Simulation summary

Crystal	Space group	System	Theory	Remark	V/N [A^3/atom]	experiment
cerium(III) vanadium(III) oxide	Pm-3m	-	MACE-MPA-0 (machine-learned potential)	-	12.1	volume 11.86 Å³/atom (diffraction)
γ-lithium beryllium silicate	-	-	SevenNet-0 (machine-learned potential)	-	9.3	Li2BeSiO4 (Pc): volume 8.88 Å³/atom (diffraction)
Ni3PdGeSi3	Pm	-	SCAN	-	12.8	-
PbSnSTe	R3m	-1.2% biaxial strain in the (0001) plane	GGA-PBEsol	-	27.9	-
ordered Mo0.25W0.75Te2	Imm2	-	rev-vdW-DF2	-	25.4	-
PbZrBa2O6	P4/mmm	-	SevenNet-l3i5+D3(BJ) (machine-learned potential)	-	15.6	-
GaInCu2Se4	I-4	-	CHGNet 0.3.0 (machine-learned potential)	-	24.0	-
Ti2Pb4Sb2O13	Imm2	-0.75% biaxial strain in the (100) plane	GGA-PBE	-	13.9	-
ZrHf2Se6	P-31m	at 3 GPa	r2SCAN+rVV10	-	23.6	-
ZrHfSr2O6	P4/mmm	at 6 GPa	GGA-PBEsol	-	13.5	-
Cd2TeSe	P4mm	-	rev-vdW-DF2	-	27.7	-
MgZn2O3	P3m1	-0.75% biaxial strain in the (10-10) plane	GGA-PBEsol	-	11.8	-
half-Heusler SnPdHf	-	-	PET-OMat-S (machine-learned potential)	-	21.4	volume 20.83 Å³/atom (diffraction)
MnInF4	P-43m	-	MACE-MPA-0 (machine-learned potential)	-	19.0	-
Mo2Pt2SeTe7	Pm	-	r2SCAN+rVV10	-	25.8	-
SnNbBa2O6	P4/mmm	-	GGA-PBEsol	-	14.3	-
Al6Pt3Co	P3m1	-	SevenNet-0 (machine-learned potential)	-	15.7	-
ordered In0.5Ga0.5As	Cm	+1.6% uniaxial strain along [010]	PET-OMat-S+D3(BJ) (machine-learned potential)	-	25.8	-
rock-salt YN	Fm-3m	-	vdW-DF2	-	15.6	volume 14.50 Å³/atom (diffraction)
bismuth(III) telluride	R-3m	-1.2% biaxial strain in the (0001) plane	PBE+D3(BJ)	-	33.3	unstrained Bi2Te3 (R-3m): volume 33.95 Å³/atom (diffraction)
NiPdSi2	Pmn21	-	GGA-PBE	-	13.8	-
NaFe2O3	P-3m1	-	GGA-PBE	not the ground state	10.7	volume 10.42 Å³/atom (diffraction)
ReMo3S8	Imm2	-	DFT-LDA	-	16.7	-
Nb2VCN2	Immm	-	GGA-PBEsol	doubtful	10.2	-
MoTiNbN3	Amm2	-0.8% biaxial strain in the (001) plane	PET-OMat-S (machine-learned potential)	-	10.2	-
CdHgTe2	P4/mmm	-	PET-OMat-S (machine-learned potential)	-	28.9	-
InScO3	R3c	-0.5% biaxial strain in the (10-10) plane	MACE-MPA-0 (machine-learned potential)	-	12.6	-
Hf2WMoSi8	Cmm2	-	SCAN	-	14.5	-
ordered AlP0.5Sb0.5	R3m	at 4 GPa	PET-OMat-S (machine-learned potential)	-	23.8	-
Cd3SeTe2	Imm2	-1.5% biaxial strain in the (010) plane	bond-order (force field)	-	31.2	-
AlIn2P2Sb	Imm2	+2% uniaxial strain along [001]	SCAN	-	26.7	-
lanthanum copper oxysulfide	P4/nmm	+1.5% biaxial strain in the (110) plane	PBE+U	-	17.9	unstrained LaCuOS (P4/nmm): volume 17.00 Å³/atom (diffraction)